{"compound": "LaGaTe2", "space_group": "Cmcm", "method": "r²SCAN, harmonic", "r2SCAN wavenumber of the lowest Γ-point optical phonon (negative when imaginary) [1/cm]": 31, "highest zone-centre mode frequency from r²SCAN, neglecting LO–TO splitting [1/cm]": 294, "lowest cell-doubling phonon frequency (r2SCAN, negative if imaginary) [1/cm]": 19, "r2SCAN imaginary soft-mode frequency (most negative value, 0 if none) [1/cm]": 0, "highest phonon frequency calculated with r2SCAN [1/cm]": 296, "first moment of the normalized r2SCAN phonon density of states [1/cm]": 108}
{"compound": "Li2Ag5Cd5", "space_group": "C2/m", "method": "r²SCAN+rVV10", "mass density [g/cc]": 8.67, "energy above the convex hull of competing phases [meV per atom]": 22, "cohesive energy of the solid [eV per atom]": 2.27, "electronic density of states at the Fermi level N(E_F) [per eV per atom]": 0.26}
{"compound": "PtCr2O8", "space_group": "P-3", "method": "r²SCAN+rVV10", "exfoliation energy (E_exf) [meV/Å²]": 18.9}
{"compound": "HoAuTeS", "space_group": "P3m1", "method": "DFT-HSE06", "remark": "4f levels left out", "calculated E_g^dir [eV]": 1.87}
{"compound": "AgMg2GaTe4", "space_group": "I-42m", "method": "DFT-HSE06", "calculated E_g^dir [eV]": 2.18, "calculated band gap with SOC [eV]": 1.94}
{"compound": "Cu2GaAlSe4", "space_group": "I-4", "method": "DFT-HSE06", "calculated E_g^dir [eV]": 1.83, "calculated band gap with SOC [eV]": 1.77, "expt.": "CuAl0.5Ga0.5Se2 (alloy): band gap = 2.21 eV (single crystal, 10 K, from A exciton series, wavelength-modulated reflectivity)"}
{"compound": "CaSc2O4", "space_group": "Pnma", "method": "r²SCAN+rVV10", "conduction-band density of states effective mass [mₑ]": 1.11, "density of states effective mass of holes m_dh [mₑ]": 2.73, "minimum CB to CB+1 separation ΔE_min around the CBM [eV]": 0.21, "effective electron mass m_n* in the direction of lowest mass [mₑ]": 0.64, "heaviest principal electron mass [mₑ]": 1.94, "splitting between the spin-up and spin-down conduction band minima [eV]": 0.00}
{"compound": "PuNiGa", "space_group": "P-62m", "method": "DFT-r2SCAN", "mass density [g/cc]": 11.75, "energy above the convex hull of competing phases [meV per atom]": -38, "cohesive energy of the solid [eV per atom]": 4.08, "electronic density of states at the Fermi level N(E_F) [per eV per atom]": 0.83}
{"compound": "Zr4CoAg", "space_group": "P4/mmm", "system": "(103) surface", "method": "DFT-r2SCAN", "E_vac − E_F [eV]": 3.82}
{"compound": "chalcopyrite BeSnP2", "method": "DFT-r2SCAN", "mass density [g/cc]": 3.96, "energy above the convex hull of competing phases [meV per atom]": 5, "cohesive energy of the solid [eV per atom]": 3.75}
{"compound": "Ge4Se3S", "space_group": "P-1", "method": "DD-r²SCANH with spin-orbit coupling", "calculated E_gap [eV]": 1.47, "expt.": "GeS0.25Se0.75 (alloy, Pnma): band gap = 1.27 eV (nanostructure, diffuse reflectance)"}
{"compound": "α-Ti3AlC2", "method": "RPA on RPBE's orbitals, for r²SCAN+rVV10's lowest face", "RPA surface energy [J m⁻²]": 2.22}